First-principles data

At the TPSS level, Be₂MgN₂ [P3̄m1] (-1% uniaxial strain along [0001]) shows an average volume per atom of 7.7 Å³ per atom. In experiments on unstrained Be2MgN2 (P-3m1), the volume is 7.70 Å³/atom (diffraction).
At the r2SCAN level, Al₃NiCoRu [P4mm] shows a density of states within about 0.2 eV of the Fermi energy of 0.350 states/eV per atom, a modulus of rigidity (Hill average) of 121.4 GPa, a Young's modulus (Voigt–Reuss–Hill average) of 301.4 GPa, an elastic tensor component C11 of 319.3 GPa, an elastic tensor component C12 of 130.8 GPa and an elastic tensor component C13 of 123.9 GPa.
At the mBJ level, NaNCO [R3m] (+0.75% biaxial strain in the (0001) plane) shows a m_e* of 0.71 mₑ.
At the PBEsol level, AlCu₂Ru [F4̄3m] shows a frequency of the lowest Γ-point optical mode (negative values denote imaginary frequencies) of 174.2 cm⁻¹, an electron-phonon coupling constant λ of 0.165 and an electron mean free path at room temperature of 15.69 nm.
At the PET-OMAD-S (machine-learned potential) level, rock-salt SrTe (at 0.5 GPa) shows an average volume per atom of 35.5 Å³ per atom.
According to revPBE, PtCuAg [F4̄3m] (remark: without LO-TO splitting) has an ω_max(Γ) of 206 cm⁻¹.
At the PBE level, AlB2-type MoB₂ (at 5 GPa) shows an average volume per atom of 8.6 Å³ per atom. Experiment gives MoB2 (P6/mmm) at ambient pressure a volume of 8.14 Å³/atom (diffraction).
At the PET-OMat-S (machine-learned potential) level, rhombohedral Sb [R3̄m] (at 0.5 GPa) shows an average volume per atom of 31.5 Å³ per atom. Measurements on Sb (R-3m) at ambient pressure find a volume of 30.20 Å³/atom (diffraction).
At the HSE06 level, B3 BeTe (+1% uniaxial strain along [111], other dimensions held) shows a theoretical bandgap of 2.61 eV. Experiment gives unstrained BeTe (zincblende, F-43m) a band gap of 2.7 eV.
At the PBEsol level, CsCl [F4̄3m] shows a transverse acoustic velocity v_T in polycrystalline form of 0.635 km s⁻¹ and a θ_D from elastic constants of 56.19 K. Measurements on CsCl (CsCl structure, Pm-3m) find a Debye temperature of 174 K (0 K, calorimetric, low-temperature limit, low-temperature specific heat). Measurements on CsCl (CsCl type, Pm-3m) find a transverse speed of sound of 1.576 km/s (293 K, Hill average from single-crystal constants, ultrasonic pulse).
According to PBEsol, VLuS₄ [I4₁/amd] has an enthalpy of formation of -1.17 eV/atom.
At the PBEsol level, AlB2-type HfB₂ [P6/mmm] shows an elastic tensor component C33 of 470.9 GPa, an elastic tensor component C44 of 275.9 GPa, a polycrystalline Poisson's ratio ν (Hill average) of 0.138, a longitudinal wave speed c_L in a polycrystal of 7.285 km s⁻¹, a transverse acoustic velocity v_T in polycrystalline form of 4.720 km s⁻¹ and a θ_D from elastic constants of 722.0 K. In experiments on HfB2 (P6/mmm), the Poisson's ratio is 0.12 (298 K) and the Debye temperature is 550 K.
According to PET-OMAD-S (machine-learned potential), WSrS₄ [I4₁/a] has a modulus of rigidity (Hill average) of 13.04 GPa, a Young's modulus (Voigt–Reuss–Hill average) of 35.06 GPa, an elastic tensor component C11 of 59.36 GPa, an elastic tensor component C12 of 30.19 GPa, an elastic tensor component C13 of 28.20 GPa and an elastic tensor component C33 of 47.43 GPa.
According to PBEsol, NaLi2Sb [Fm-3m] (at 7.5 GPa) has a frequency of the lowest Γ-point optical mode (negative values denote imaginary frequencies) of 189.5 cm⁻¹, a mean phonon thermal conductivity κ_ph at a temperature of 300 K of 8.657 W m⁻¹ K⁻¹ and a mean phonon thermal conductivity κ_ph at room temperature, excluding phonon-isotope scattering of 9.109 W m⁻¹ K⁻¹.
According to LDA, InBAs₂ [P4̄m2] has an average volume per atom of 19.5 Å³ per atom.
At the WC level, LiKS [P4/nmm] shows an average volume per atom of 21.3 Å³ per atom.
At the r2SCAN level, Al₂ScInN₄ [R3̄m] (remark: doubtful: it includes the strain energy of another functional's geometry) shows an enthalpy of formation of -1.17 eV/atom.
According to LDA, AuCu3-type LuPd₃ has a B_0 of 175 GPa.
At the LDA level, NbHfN [P4/nmm] (on the lattice of TaNbN) shows a density of states within about 0.2 eV of the Fermi energy of 0.624 states/eV per atom.
At the HSE06@PBE level, Tl3TaS4 [I-43m] shows a theoretical E_g (direct) of 3.341 eV. Measurements on it find a band gap of 2.7 eV (optical absorption edge).
According to PBEsol, ScLaO₃ [P6̄m2] (at 1.5 GPa) has a frequency of the lowest Γ-point optical mode (negative values denote imaginary frequencies) of 117.5 cm⁻¹, a mean phonon thermal conductivity κ_ph at a temperature of 300 K of 10.69 W m⁻¹ K⁻¹, a κ_L (⊥ c, 300 K) of 9.328 W m⁻¹ K⁻¹, a lattice thermal conductivity parallel to c (300 K) of 13.43 W m⁻¹ K⁻¹ and a mean phonon thermal conductivity κ_ph at room temperature, excluding phonon-isotope scattering of 10.70 W m⁻¹ K⁻¹.
According to PBEsol, TiZrHfN₃ [I4mm] has an intrinsic resistivity at 300 K of 24.2 uOhm cm.
At the PET-MAD-S 1.6 (machine-learned potential) level, W₂CSi [P6̄m2] shows a B_0 of 278 GPa.
At the PBEsol level, cubic ZnS (+1% biaxial strain in the (001) plane) shows a crystallographic density D_x of 4.174 g cm⁻³, a mean nearest-neighbour distance of 2.327 angstrom, a shortest Zn–neighbor distance in the first coordination shell of 2.327 angstrom, a distance from Zn to its farthest first-shell neighbor of 2.327 angstrom and a (001) out-of-plane strain of -1.222 %. When unstrained ZnS (sphalerite, F-43m) is measured, the density is 4 g/cm³ (natural, 1.18 wt% Fe).